Formula	Space group	Case	experiment	Functional	V/N [Å³/atom]
Cu$_2$BeO$_2$	I4/mmm, no. 139	-	-	DFT-r2SCAN	13
Zn₂InPSe₂	Imm2, #44	-	-	r²SCAN+rVV10	24
ZrW$_2$N$_4$	Pbcn, no. 60	non-spin-polarized	-	DFT-r2SCAN	11
cubic quadruple perovskite LaMn$_7$O$_{12}$	-	-	-	DFT-r2SCAN	10
ScHf3N	Pmn21	-	-	DFT-r2SCAN	19
LiLa$_3$Y$_3$Al$_3$Se$_{14}$	P1, no. 1	-	-	r²SCAN+rVV10	25
CoNi	Pmma, no. 51	-	-	DFT-r2SCAN	11
NiFe$_2$AlTe$_2$	P6$_3$/mmc, no. 194	-	-	DFT-r2SCAN	20
HfCuSi	Pnma	-	-	DFT-PBEsol	15
indium monoselenide	R3m, no. 160	-	-	HSE06+D3	28
TlInS2-II	R-3m	-	volume 23.39 Å³/atom (diffraction)	DFT-PBEsol	23
MgHgSb2	P21/c	-	-	r²SCAN+rVV10	28
M-yttrium tantalate	-	-	YTaO4 (P2/c): volume 12.22 Å³/atom (diffraction)	DFT-r2SCAN	12
W3Mo3S20	Pm	-	-	vdW-DF-cx	22
Ca$_2$PrAs$_2$Br	P$\bar{3}$m1, no. 164	-	-	r²SCAN+rVV10	28
Ta$_2$BS$_2$	P6$_3$/mmc, no. 194	-	-	optB86b-vdW	17
Tl$_2$InGaTe$_4$	C2/c, no. 15	-	-	r²SCAN+rVV10	34
K2Hf3O6(O2)	P21/m	-	-	DFT-HSE06	15
TlTe	R3m	-	TlTe (I4/mcm): volume 32.37 Å³/atom (diffraction)	r²SCAN+rVV10	37
KInSb$_3$P	P2$_1$/m, no. 11	-	-	DFT-r2SCAN	33
ZnBe$_7$O$_8$	P$\bar{4}$2m, no. 111	-	-	DFT-r2SCAN	7
HfNb$_3$C$_4$	P$\bar{3}$m1, no. 164	-	-	DFT-r2SCAN	12
Dy$_{14}$MgZrSe$_6$S$_{18}$	C2, no. 5	-	-	DFT-r2SCAN	26
BeB$_2$CN$_4$	Pmn2$_1$, no. 31	-	-	DFT-r2SCAN	6